Calculated properties

PET-OMAD-S (machine-learned potential) gives a Si atom occupying an As lattice site (Si_As) in ThCr2Si2-type BaRu₂As₂ (space group I4/mmm) (1 in 10) a substitution energy of 0.07 eV. DFT (LDA) predicts that the (010) surface of LiZrNbCu (space group Pmm2) (6.5 Å film) (remark: doubtful: it includes the strain energy of another functional's geometry) has a surface energy of 1.77 J/m². DFT (LDA) predicts that B1 ZrN(001) (6.8 Å film) (remark: doubtful: it includes the strain energy of another functional's geometry) has a surface energy of 1.84 J/m². PBE0@PBE predicts that BiSb3Se3Te3 (space group Cm) has a calculated smallest direct gap of 0.783 eV. PET-OMat-S (machine-learned potential) predicts that Ga6Al12P3Si2As13 (space group P3) (far pair) has an interaction energy of the pair (negative for attraction) of 0.075 eV. DFT (PBE) gives Li3NbS4 (space group P-43m) a formation energy of -1.17 eV per atom. DFT (PBE) gives trigonal CdMnTe₂ (space group P3̄m1) a lowest optical phonon at the zone centre (negative if imaginary) of 59.73 cm⁻¹. DFT (PBEsol) gives trigonal PbSbAsO₆(112̄0) (space group P312) (5.1 Å film) a surface energy of 0.71 J/m². PET-OMAD-S (machine-learned potential) predicts that a neutral Cu vacancy in ZrCuSi2 (space group P4/nmm) (32-atom cell, from the pure elements) has a formation energy of 1.30 eV. DFT (PBE) gives tetragonal CoNiSi₄ (space group P4/mmm) a formation energy of -0.43 eV per atom. DFT (PBE) gives a sheet of orthorhombic GeS (1 layer) (remark: doubtful) a hole mass (harmonic mean over directions) of 0.756 m_e. DFT (PBE) gives trigonal Cu₂AlGaO₄ (space group P3̄m1) a volume of 10.8 Å³ per atom. r²SCAN+rVV10 gives trigonal PtNiSi(112̄0) (space group P3m1) (7.8 Å film) a density of states within about 0.2 eV of the Fermi level of 0.535 states/eV per atom. DFT (LDA) predicts that the (11-20) surface of HgZnSeTe (space group R3m) (8.5 Å film) has an ionization potential of 5.41 eV. DFT (PBE) predicts that a neutral Al vacancy in GaAlAsSb (space group R3m) (under +0.8% of biaxial strain in the (0001) plane (on the ordered crystal's own axes), 28-atom cell) (remark: doubtful: the moment doesn't fit the electron count, so bands are partly filled on this k-mesh) has a net spin moment of the cell of 0.722 μB and a largest spin moment on one atom of 0.082 μB. DFT (PBEsol) predicts that a Fe atom occupying a Co lattice site (Fe_Co) (site 2 of 3) in monoclinic Li₄Co₃OF₈ (space group Cm) (1 in 9) has a net spin moment of the cell of 28 μB and a largest spin moment on one atom of 3.474 μB. DFT (PBEsol) predicts that tetragonal BaCdPF (space group P4/nmm) has a lattice constant a of 4.304 Å and a lattice constant c of 9.402 Å. In the lab, it shows a = 4.33 Å (powder). DFT (PBEsol) gives monoclinic Si₃Ge₃N₈ (space group C2) a shear modulus (Hill average) of 122.1 GPa, a Young's modulus (Hill average) of 310.9 GPa, a highest zone-centre vibration of the computed cell of 911.7 cm⁻¹, an energy of mixing from Si3N4 and Ge3N4 in the I-43d structure of 0.787 meV/atom, a Poisson's ratio (Hill average) of 0.273 and a Vickers hardness (empirical estimate) of 18.43 GPa. PET-MAD-S 1.6 (machine-learned potential) gives a neutral vacant Pt site (Va_Pt) in cooperite (PtS) (under -0.75% of biaxial strain in the (001) plane, 32-atom cell, S-rich) a formation energy of 1.00 eV. DFT (r2SCAN) predicts that a Co atom occupying a Cu lattice site (Co_Cu) in tetragonal BiCuSeO (space group P4/nmm) (1 in 8) has a lattice constant a of 3.926 Å, a lattice constant c of 9.047 Å, a mean distance from the doped site to its 8 nearest neighbours of 2.639 Å and a change in volume per atom of 0.476 %. DFT (LDA) gives monoclinic ZrTiSe₂Te₂ (space group Pm) a density of states within about 0.2 eV of the Fermi level of 0.317 states/eV per atom. SevenNet-l3i5+D3(BJ) (machine-learned potential) predicts that a sheet of rhombohedral MnBi₂Te₄ (space group R3̄m) (2 layers) has a cleavage energy of 0.46 J/m². DFT (r2SCAN) predicts that RbKS3 (space group Cmc21) has a lattice constant a of 7.518 Å, a lattice constant b of 10.02 Å, a lattice constant c of 7.634 Å, a density of 2.549 g/cm³, a mean distance to the nearest neighbour of 2.544 Å and a shortest distance between two atoms of 2.083 Å. GLLB-SC gives tetragonal Ge₄SnSiN₈ (space group I4̄) a mean electron effective mass of 0.22 electron masses.